Computed values

Crystal	Symmetry	Theory	Volume [Å³/atom]	experimental value
praseodymium oxytelluride	I4/mmm, No. 139	GGA-PBE	22.2	volume 21.16 Å³/atom (diffraction)